First-principles data

DFT (r2SCAN) run on Ti2ZnC MAX phase (remark: without LO-TO splitting) finished: highest zone-center phonon frequency = 639 cm-1
DFT (r2SCAN) run on CaAl2Sb2O7 in R32 (remark: without LO-TO splitting) finished: highest zone-center phonon frequency = 965 cm-1
DFT (r2SCAN) run on Ga2Al2GeO8 in C2/m (remark: without LO-TO splitting) finished: highest zone-center phonon frequency = 888 cm-1
DFT (r2SCAN) run on Ba3Sr9Al4O16F4 in P422 (remark: without LO-TO splitting) finished: highest zone-center phonon frequency = 803 cm-1
r2SCAN+U run on Li4FeSbO6 in C2 (remark: without LO-TO splitting) finished: highest zone-center phonon frequency = 649 cm-1
DFT (r2SCAN) run on silicon-I (remark: without LO-TO splitting) finished: highest zone-center phonon frequency = 518 cm-1; vs experimental value: highest zone-centre phonon 520.9 cm⁻¹ (Raman)
r2SCAN+U run on La4Co3FeO12 in P-1 (remark: without LO-TO splitting) finished: highest zone-center phonon frequency = 680 cm-1
DFT (r2SCAN) run on BaCuF4 in Cmc21 (remark: without LO-TO splitting) finished: highest zone-center phonon frequency = 540 cm-1
DFT (r2SCAN) run on CaAgBiS3 in P21/m (remark: without LO-TO splitting) finished: highest zone-center phonon frequency = 271 cm-1
DFT (r2SCAN) run on D03 Cu3Sn (remark: has imaginary modes; without LO-TO splitting) finished: highest zone-center phonon frequency = 186 cm-1
r2SCAN+U+rVV10 run on MnSb2F8 in C2/m (remark: without LO-TO splitting) finished: highest zone-center phonon frequency = 536 cm-1
DFT (r2SCAN) run on A15 Nb3Si (remark: without LO-TO splitting) finished: highest zone-center phonon frequency = 266 cm-1
r2SCAN+U run on MnTaO3F in P-1 (remark: without LO-TO splitting) finished: highest zone-center phonon frequency = 931 cm-1
DFT (r2SCAN) run on Mg2Si5N8 in Cc (remark: without LO-TO splitting) finished: highest zone-center phonon frequency = 1073 cm-1
DFT (r2SCAN) run on CaCoN3 in C2/m (remark: without LO-TO splitting) finished: highest zone-center phonon frequency = 1962 cm-1
r2SCAN+rVV10 run on DySBr in Pmmn (remark: without LO-TO splitting) finished: highest zone-center phonon frequency = 311 cm-1
r2SCAN+U run on SrAg2NiF6 in P21/c (remark: without LO-TO splitting) finished: highest zone-center phonon frequency = 457 cm-1
DFT (r2SCAN) run on Hf5Sn4 in P63/mcm (remark: without LO-TO splitting) finished: highest zone-center phonon frequency = 233 cm-1
r2SCAN+U run on CsBaVF6 in Imma (remark: has imaginary modes; without LO-TO splitting) finished: highest zone-center phonon frequency = 544 cm-1
r2SCAN+U run on Bi3MnO7 in Pm (remark: without LO-TO splitting) finished: highest zone-center phonon frequency = 666 cm-1
DFT (r2SCAN) run on Ge3As4 in P-43m (remark: without LO-TO splitting) finished: highest zone-center phonon frequency = 279 cm-1
r2SCAN+rVV10 run on boron trichloride in P63/m (remark: without LO-TO splitting) finished: highest zone-center phonon frequency = 925 cm-1
r2SCAN+rVV10 run on Ba2SrSb2 in P-3m1 (remark: without LO-TO splitting) finished: highest zone-center phonon frequency = 122 cm-1
DFT (r2SCAN) run on Cu2ZrSeS2 in C2/m (remark: without LO-TO splitting) finished: highest zone-center phonon frequency = 362 cm-1
DFT (r2SCAN) run on BaSrZnWO6 in F-43m (remark: has imaginary modes; without LO-TO splitting) finished: highest zone-center phonon frequency = 840 cm-1
DFT (r2SCAN) run on delafossite AgScO2 in R-3m (remark: without LO-TO splitting) finished: highest zone-center phonon frequency = 640 cm-1
r2SCAN+U run on Cr(SO4)F in C2/c (remark: without LO-TO splitting) finished: highest zone-center phonon frequency = 1204 cm-1
r2SCAN+rVV10 run on Sr2Ca2BiSbO in I4mm (remark: without LO-TO splitting) finished: highest zone-center phonon frequency = 298 cm-1
DFT (r2SCAN) run on TlCu2O2 in Imma (remark: without LO-TO splitting) finished: highest zone-center phonon frequency = 620 cm-1
r2SCAN+rVV10 run on GaTeF in Pnnm (remark: without LO-TO splitting) finished: highest zone-center phonon frequency = 592 cm-1
r2SCAN+U run on CrWF6 in R-3 (remark: without LO-TO splitting) finished: highest zone-center phonon frequency = 627 cm-1
r2SCAN+U run on CaMn2O4 marokite (remark: without LO-TO splitting) finished: highest zone-center phonon frequency = 717 cm-1